DFT results

WS2 (P63/mmc), sheet, 4 layers by r2SCAN meta-GGA => conduction band minimum below the vacuum level 4.10 eV [experiment: WS2 (R3m): electron affinity 3.62 eV (film, 1 layer, inverse photoemission with UPS)]
β-WP2, neutral V_P (5-fold site), 36-atom supercell by r2SCAN meta-GGA => DOS within ~0.4 eV of EF 0.301 states/eV per atom
Sn4Ge10SiC (Pm) by GFN1-xTB (tight binding) => highest zone-center phonon frequency of the computed cell 441.2 1/cm
AgO (P42/mmc), Li_Ag, 6.25% Li doping by DFT (PBEsol) => unit cell dimension a 3.196 Å, lattice constant c 5.466 Å, mean distance between the dopant and its 4 nearest neighbours 2.054 Å, per-atom volume change ΔV/V0 -2.103 %
PbSrO3 (Imma) by SevenNet-0 (machine-learned potential) => formation energy from the elements -1.76 eV atom⁻¹ [experiment: PbSrO3 (Pnma): formation enthalpy -949.4 kJ/mol (powder, 298.15 K, isoperibol solution calorimetry in 6M HCl)]
(10-10) PdCo surface (R-3m), 3.8 Å thick film by DFT (PBEsol) => ⟨dNN⟩ 2.448 Å, height difference between the highest and lowest nuclei in the film 2.831 Å, shortest interatomic distance 2.304 Å
LiInTe2 (P3m1) by PET-OMat-S+D3(BJ) (machine-learned potential) => formation energy from the elements -0.53 eV atom⁻¹
Ba2TiNbO6 (Fm-3m) by AM05 => average volume per atom 13.1 Å^3/atom